Compound, Symmetry, Case, Method, Remark, Result, expt.
CoCuP2Sr2, P-6m2, "neutral P on the Cu site (P_Cu), 24-atom cell, μ_i = μ_i(pure element)", r2SCAN, -, E_f 0.52 eV, -
Ba2O6SSi2Zn, P1, distant pair, DD-r2SCANH, -, calculated width of the largest electronic gap close to E_F 6.650 eV; calculated energy gap between occupied and unoccupied states 6.650 eV, -
Zr6Ti12O, R-3m, "(0001) surface, 9.6 Å film", HISS, -, electron work function 4.57 eV, -
hexagonal LaBr3, P63/m, "O substituting for Br, 5.56% O", LDA, -, calculated width of the largest electronic gap close to E_F 3.515 eV; calculated energy gap between occupied and unoccupied states 0.000 eV, undoped LaBr3 (P63/m): band gap = 5.9 eV
AgMgO2, Cmmm, -, WC, doubtful: it includes the strain energy of another functional's geometry, formation energy -1.38 eV/atom, -
Co3Fe2Ni3, P-1, "substitutional Ru impurity at the Fe site (Ru_Fe), on 1 of 8 sublattice sites", optPBE-vdW, doubtful: it includes the strain energy of another functional's geometry, substitutional energy 0.47 eV, -
Mg5Zr4, I4/mmm, "(110) surface, 13.9 Å film", HSE06, doubtful: it includes the strain energy of another functional's geometry, surface energy per unit area 1.94 J m-2, -
BaSeTe, Imm2, "neutral Ba monovacancy (V_Ba) (next to 3 Se and 4 Te), 36-atom simulation cell", r2SCAN+D4, -, average DOS within approximately ±0.4 eV of the Fermi level 0.232 states/eV per atom, -
AlFe2Ti, P4/mmm, "neutral O interstitial (O_i), 32-atom simulation cell", SOGGA11, -, average DOS within approximately ±0.4 eV of the Fermi level 0.911 states/eV per atom; DOS spin polarization near E_F -0.99 %; net spin magnetisation per cell 0.140 μ_B; largest atomic spin magnetic moment 0.016 μ_B, -
Pd2ZnIn, Fm-3m, "(110) surface, 6.7 Å film", HSE06, doubtful, electron work function 4.52 eV, -
AlAuCaSr, Amm2, "(0 1 0) surface, 4.4 Å thick", r2SCAN+SOC, -, electron work function 2.31 eV, -
Ba4In2O, I41/amd, -, r2SCAN, -, formation energy -1.16 eV/atom, -